r2SCAN meta-GGA predicts that C (Fd-3m) (-1.5% isotropic strain within the (110) plane) has a density of 3.637 g/cm³, a mean distance to the nearest neighbour of 1.519 Å, a shortest distance from C to its first shell of neighbours of 1.519 Å, a longest distance from C to its first shell of neighbours of 1.535 Å and a strain normal to the (110) plane of 0.206 %. Experimentally, unstrained C (diamond (bort), Fd-3m) has a density of 3.5 g/cm³. r2SCAN meta-GGA gives InAgSeTe (R-3m) a density of 6.588 g/cm³, a mean distance to the nearest neighbour of 2.775 Å, a lattice constant a of 4.195 Å, a lattice constant c of 42.60 Å and a mean distance from the In site to its 7 nearest neighbours of 3.117 Å. HSE06 hybrid DFT predicts that Ca4Sn2Te3Se3 (C2/m) has a density of 4.735 g/cm³, a mean distance to the nearest neighbour of 3.055 Å, a lattice constant a of 22.89 Å, a lattice constant b of 4.367 Å, a lattice constant c of 7.549 Å and a β of the conventional cell of 109.0 °. r2SCAN meta-GGA gives Y3AlIn2O9 (Cc) a density of 5.615 g/cm³, a mean distance to the nearest neighbour of 2.027 Å, a lattice constant a of 10.65 Å, a lattice constant b of 6.150 Å, a lattice constant c of 12.06 Å and a β of the conventional cell of 91.03 °. r2SCAN meta-GGA gives Ti6Fe4ZnIn (I4/mmm) a density of 6.754 g/cm³, a mean distance to the nearest neighbour of 2.597 Å, a lattice constant a of 4.167 Å, a lattice constant c of 19.56 Å, a mean distance from Zn to its 14 nearest neighbours of 2.963 Å and a mean distance from In to its 14 nearest neighbours of 2.962 Å. DFT (PBEsol) predicts that K3Cu3As2 (R-3m) has a density of 3.993 g/cm³, a mean distance to the nearest neighbour of 2.736 Å, a lattice constant a of 5.684 Å, a lattice constant c of 20.41 Å and a mean distance from the As site to its 3 nearest neighbours of 2.336 Å. r2SCAN meta-GGA predicts that Cd3Al3Bi3SeS2 (Cm) has a density of 5.624 g/cm³, a mean distance to the nearest neighbour of 2.506 Å, a lattice constant a of 7.591 Å, a lattice constant b of 13.15 Å, a lattice constant c of 7.470 Å and a β of the conventional cell of 109.8 °. r2SCAN meta-GGA predicts that Sc2IrCo (Fm-3m) has a density of 8.757 g/cm³, a mean distance to the nearest neighbour of 2.759 Å, a lattice constant a of 6.372 Å and a mean distance from the Co site to its 8 nearest neighbours of 2.759 Å. DFT (PBEsol) gives LuSc3In2N6 (P3m1) a density of 7.232 g/cm³, a mean distance to the nearest neighbour of 2.275 Å, a lattice constant a of 3.240 Å, a lattice constant c of 15.75 Å and a mean distance from the Lu site to its 6 nearest neighbours of 2.308 Å. DFT (PBEsol) gives Ti2LiSn (Cmmm) a density of 5.487 g/cm³, a mean distance to the nearest neighbour of 2.787 Å and a mean distance from Li to its 12 nearest neighbours of 2.876 Å. r2SCAN meta-GGA gives ZrTiNbN3 (P312) a density of 6.854 g/cm³, a mean distance to the nearest neighbour of 2.197 Å, a lattice constant a of 5.239 Å, a lattice constant c of 5.585 Å and a mean distance from the Nb site to its 6 nearest neighbours of 2.237 Å. r2SCAN meta-GGA predicts that SrZn2P2 (P-3m1) has a density of 4.539 g/cm³, a mean distance to the nearest neighbour of 2.572 Å, a lattice constant a of 4.081 Å, a lattice constant c of 7.110 Å and a mean distance from the P site to its 4 nearest neighbours of 2.466 Å. Experiment gives it a = 4.1 Å (powder, Guinier X-ray diffraction).